ordered Ga0.5Al0.5N (space group P3m1), temperature: 300, carriers: electrons, doping: 19 / AMSET in r2SCAN with spin-orbit coupling / μ_n at room temperature from AMSET 1101 cm²/Vs / AMSET-predicted Seebeck coefficient α at room temperature for 10¹⁹ cm⁻³ electron doping -127 μV/K / peak n-type thermoelectric power factor S²σ at room temperature from AMSET 6.8 μW/(cm K²); vs experiment: Ga0.5Al0.5N (alloy, P63mc): electron mobility = 33.6 cm²/(V s) (film, doped, 1.4e+18 carriers per cm³, 295 K, Hall mobility, van der Pauw Hall effect)
Bi3ScO6 (space group R-3) / AMSET without the carriers' screening of phonons (r2SCAN's bands fitted to HSE06's, with spin-orbit coupling) / μ_n at room temperature from AMSET 11 cm²/Vs / peak n-type thermoelectric power factor S²σ at room temperature from AMSET 1.9 μW/(cm K²) / AMSET-predicted Seebeck coefficient α at room temperature for 10¹⁹ cm⁻³ electron doping -305 μV/K / maximum n-type thermoelectric figure of merit at room temperature for an assumed κ_L 0.05 / μ_e (AMSET, 300 K, second-best axis) 13 cm²/Vs / Fröhlich scattering rate for electrons in the pristine material at room temperature 100.6 per ps
chalcopyrite LiAlTe2 / AMSET without the carriers' screening of phonons (r2SCAN's bands fitted to HSE06's, with spin-orbit coupling) / μ_n at room temperature from AMSET 128 cm²/Vs / peak n-type thermoelectric power factor S²σ at room temperature from AMSET 9.3 μW/(cm K²) / AMSET-predicted Seebeck coefficient α at room temperature for 10¹⁹ cm⁻³ electron doping -232 μV/K / maximum n-type thermoelectric figure of merit at room temperature for an assumed κ_L 0.21 / μ_e (AMSET, 300 K, second-best axis) 131 cm²/Vs / Fröhlich scattering rate for electrons in the pristine material at room temperature 31.9 per ps
La3CuO6 (space group P2/m) / AMSET without the carriers' screening of phonons (r2SCAN's bands fitted to HSE06's, with spin-orbit coupling) / μ_n at room temperature from AMSET 9 cm²/Vs / peak n-type thermoelectric power factor S²σ at room temperature from AMSET 2.7 μW/(cm K²) / AMSET-predicted Seebeck coefficient α at room temperature for 10¹⁹ cm⁻³ electron doping -370 μV/K / maximum n-type thermoelectric figure of merit at room temperature for an assumed κ_L 0.08 / μ_e (AMSET, 300 K, second-best axis) 7 cm²/Vs / Fröhlich scattering rate for electrons in the pristine material at room temperature 111.9 per ps